Computed values

PBE0-1/3 gives Li4CdN2 (space group C2/m) (-2.4% biaxial strain in the (0001) plane) an absorption edge at α = 10 μm⁻¹ of 4.037 eV, an optical reflectance for 589 nm light of 16.51 %, a refractive index at a wavelength of 589 nm of 2.369, a refractive index at a wavelength of 193 nm of 1.525 and an extinction coefficient at 193 nm of 1.532. DFT (r2SCAN) gives trigonal Hg1 Se3 Te3 Zn5 (space group P3m1, no. 156) an absorption edge at α = 10 μm⁻¹ of 2.800 eV, an optical reflectance for 589 nm light of 25.04 %, a refractive index at a wavelength of 589 nm of 2.984, an extinction coefficient at 589 nm of 0.226, a refractive index at a wavelength of 193 nm of 1.939 and an extinction coefficient at 193 nm of 2.215. rev-vdW-DF2 gives cubic germanium(IV) fluoride (GeF4) (space group I-43m, no. 217) (at 2 gigapascals) an absorption edge at α = 10 μm⁻¹ of 5.571 eV, an optical reflectance for 589 nm light of 3.988 %, a refractive index at a wavelength of 589 nm of 1.499, an extinction coefficient at 589 nm of 0.000, a refractive index at a wavelength of 193 nm of 1.694 and an extinction coefficient at 193 nm of 0.305. DFT (PBEsol) gives tetragonal strontium aluminum tantalate (Sr2AlTaO6) (space group P4/mmm, no. 123) (ordered, space group P4/mmm, 67% unlike pairs) an absorption edge at α = 10 μm⁻¹ of 3.713 eV, an optical reflectance for 589 nm light of 15.58 %, a refractive index at a wavelength of 589 nm of 2.304, an extinction coefficient at 589 nm of 0.000, a refractive index at a wavelength of 193 nm of 2.030 and an extinction coefficient at 193 nm of 0.605. hybrid DFT (HSE06) predicts that cubic La3Cu3Sb4 (lanthanum copper antimonide) (space group I-43d, no. 220) (biaxially strained by +1.5% in the (110) plane, cell otherwise fixed) has an absorption edge at α = 10 μm⁻¹ of 1.392 eV, an optical reflectance for 589 nm light of 51.88 %, a refractive index at a wavelength of 589 nm of 4.451, an extinction coefficient at 589 nm of 2.698, a refractive index at a wavelength of 193 nm of 1.205 and an extinction coefficient at 193 nm of 2.143. hybrid DFT (HSE06) predicts that tetragonal KAlSe2 (potassium aluminum selenide) (space group I4/mcm, no. 140) (biaxially strained by +2.4% in the (001) plane) has an absorption edge at α = 10 μm⁻¹ of 4.779 eV, an optical reflectance for 589 nm light of 13.53 %, a refractive index at a wavelength of 589 nm of 2.164, an extinction coefficient at 589 nm of 0.000, a refractive index at a wavelength of 193 nm of 2.588 and an extinction coefficient at 193 nm of 1.585. hybrid DFT (HSE06) predicts that monoclinic ZnCdTaN3 (zinc cadmium tantalum nitride) (space group Cm, no. 8) has an absorption edge at α = 10 μm⁻¹ of 3.952 eV, an optical reflectance for 589 nm light of 19.03 %, a refractive index at a wavelength of 589 nm of 2.547, an extinction coefficient at 589 nm of 0.000, a refractive index at a wavelength of 193 nm of 2.678 and an extinction coefficient at 193 nm of 1.480. r2SCAN+D3(BJ) predicts that alpha-carbon monoxide (-1.2% uniaxial deformation along [001]) has an absorption edge at α = 10 μm⁻¹ of 6.415 eV, an optical reflectance for 589 nm light of 3.095 %, a refractive index at a wavelength of 589 nm of 1.427, an extinction coefficient at 589 nm of 0.000, a refractive index at a wavelength of 193 nm of 1.920 and an extinction coefficient at 193 nm of 0.147. Experiment gives CO (P213) a refractive index of 1.3 (film, at 632.8 nm, 20 K, laser interferometry). r2SCAN+rVV10 gives trigonal Hf1 S3 Se5 Sn3 (space group P3m1, no. 156) (biaxially strained by -1% in the (0001) plane) an absorption edge at α = 10 μm⁻¹ of 2.143 eV, an optical reflectance for 589 nm light of 32.99 %, a refractive index at a wavelength of 589 nm of 3.647, an extinction coefficient at 589 nm of 0.420, a refractive index at a wavelength of 193 nm of 2.218 and an extinction coefficient at 193 nm of 2.454. HSE06+D3 predicts that orthorhombic nitrogen (N) (space group C2221, no. 20) (at 1.5 gigapascals) has an absorption edge at α = 10 μm⁻¹ of 10.01 eV, an optical reflectance for 589 nm light of 2.924 %, a refractive index at a wavelength of 589 nm of 1.413, an extinction coefficient at 589 nm of 0.000, a refractive index at a wavelength of 193 nm of 1.502 and an extinction coefficient at 193 nm of 0.000. In experiments on N2 (solid) at ambient pressure, the refractive index is 1.22 (4 K). hybrid DFT (HSE06) predicts that trigonal ScAl6GaN8 (scandium aluminum gallium nitride) (space group P3m1, no. 156) has an absorption edge at α = 10 μm⁻¹ of 5.043 eV, an optical reflectance for 589 nm light of 12.89 %, a refractive index at a wavelength of 589 nm of 2.120, an extinction coefficient at 589 nm of 0.000, a refractive index at a wavelength of 193 nm of 2.643 and an extinction coefficient at 193 nm of 0.482. rev-vdW-DF2 gives monoclinic SnPtSe4 (tin platinum selenide) (space group C2/m, no. 12) an absorption edge at α = 10 μm⁻¹ of 1.153 eV, an optical reflectance for 589 nm light of 47.56 %, a refractive index at a wavelength of 589 nm of 4.064, an extinction coefficient at 589 nm of 2.314, a refractive index at a wavelength of 193 nm of 1.550 and an extinction coefficient at 193 nm of 2.339.